{"compound": "tetragonal HgW8", "space_group": "No. 139", "method": "BLYP", "remark": "doubtful: it includes the strain energy of another functional's geometry", "energy of formation [eV/atom]": 0.3}
{"compound": "cubic CoPRh", "space_group": "No. 216", "method": "r²SCAN+rVV10", "density of states within about 0.2 eV of the Fermi level [states/eV per atom]": 0.389, "mean Fermi velocity [10⁵ m/s]": 6.824}
{"compound": "tetragonal Au2GaNi", "space_group": "No. 123", "method": "PBEsol", "lowest optical phonon at the zone centre (negative if imaginary) [cm⁻¹]": 58.54}
{"compound": "tetragonal Mo2Ru", "space_group": "No. 139", "system": "in the Ta2Ru lattice", "method": "BEEF-vdW", "remark": "doubtful", "resistivity times mean free path, ρλ (along c) [10⁻¹⁶ Ω m²]": 6.853}
{"compound": "monoclinic HfS8Zr3", "space_group": "No. 6", "method": "r²SCAN+D3(BJ)", "remark": "doubtful", "mean electron mass [m_e]": 0.58}
{"compound": "monoclinic Ca2O5W", "space_group": "No. 5", "method": "PBEsol", "volume [Å³/atom]": 15}
{"compound": "YTi2Ge2", "space_group": "I4/mmm", "method": "HSE06", "volume [Å³/atom]": 19}
{"compound": "tetragonal GaN5Sc4", "space_group": "No. 87", "method": "LDA", "remark": "doubtful", "mean electron mass [m_e]": 0.33}
{"compound": "CaAuF5", "space_group": "P-1", "method": "PBEsol", "lowest optical phonon at the zone centre (negative if imaginary) [cm⁻¹]": 65.98, "mean electronic relative permittivity": 2.320, "long-wavelength refractive index (mean over directions)": 1.523}
{"compound": "rhombohedral PdSeSr2", "space_group": "No. 166", "method": "PBEsol", "lowest optical phonon at the zone centre (negative if imaginary) [cm⁻¹]": 84.18}
{"compound": "orthorhombic Pb2SSeSnTe", "space_group": "No. 38", "method": "r²SCAN+SOC", "volume [Å³/atom]": 30}
{"compound": "Ag4I3Br", "space_group": "I-42m", "method": "r2SCAN", "energy of formation [eV/atom]": -0.4}
{"compound": "Ag2CO3", "space_group": "P21/m", "system": "at 10 GPa", "method": "r2SCAN", "lowest optical phonon at the zone centre (negative if imaginary) [cm⁻¹]": 27.92}
{"compound": "beta-O7P2Zn2", "space_group": "No. 12", "method": "r2SCAN", "volume [Å³/atom]": 11, "experiment": "O7P2Zn2 (C2/c): volume = 11.02 Å³/atom (350 K, diffraction)"}
{"compound": "ScSbO4", "space_group": "Cmmm", "system": "-0.8% uniaxial strain along [010]", "method": "PBEsol", "remark": "without LO-TO splitting", "top optical phonon [cm-1]": 759}
{"compound": "hexagonal AsC2Hf4Te", "space_group": "No. 187", "method": "r²SCAN+D3(BJ)", "energy of formation [eV/atom]": -1.1}
{"compound": "B2 FeSi", "system": "(110) plane strained biaxially by -1%", "method": "PBEsol", "volume [Å³/atom]": 10}
{"compound": "monoclinic Al2As4Ca3", "space_group": "No. 15", "system": "biaxially strained by +2.4% in the (010) plane, cell otherwise fixed", "method": "PET-MAD-S 1.6 (machine-learned potential)", "energy relative to the unstrained cell [meV/atom]": 9.585, "mean in-plane stress, positive in tension [GPa]": 2.432}
{"compound": "rhombohedral Mg2SeTe", "space_group": "No. 166", "method": "LAK", "volume [Å³/atom]": 24}
{"compound": "tetragonal GeNb2SiTi2", "space_group": "No. 99", "method": "PBEsol", "energy of formation [eV/atom]": -0.6}
{"compound": "trigonal K4O6SSe", "space_group": "No. 156", "system": "(0001) plane strained biaxially by -1%", "method": "PBEsol", "energy relative to the unstrained cell [meV/atom]": 0.685, "mean in-plane stress, positive in tension [GPa]": -0.599}
{"compound": "cubic KO3Ta", "space_group": "No. 221", "method": "PET-OMAD-S (machine-learned potential)", "mean lattice thermal conductivity at 300 K [W/(m K)]": 15.23, "mean lattice thermal conductivity at 300 K with a single isotope of each element [W/(m K)]": 15.31, "experiment": "thermal conductivity = 13.1 W/(m K) (300 K)"}
{"compound": "trigonal CaMg2Te3", "space_group": "No. 164", "method": "PBEsol on HSE06 bands + spin-orbit coupling", "electron mobility at 300 K (mean over directions) [cm²/(V s)]": 136.9, "electron mobility at 300 K (in the basal plane) [cm²/(V s)]": 137.9, "electron mobility at 300 K (along c) [cm²/(V s)]": 134.7, "hole mobility at 300 K (mean over directions) [cm²/(V s)]": 45.21, "hole mobility at 300 K (in the basal plane) [cm²/(V s)]": 35.26, "hole mobility at 300 K (along c) [cm²/(V s)]": 65.10}
{"compound": "monoclinic O3Ta2", "space_group": "No. 15", "method": "SCAN+rVV10", "energy of formation [eV/atom]": -2.5}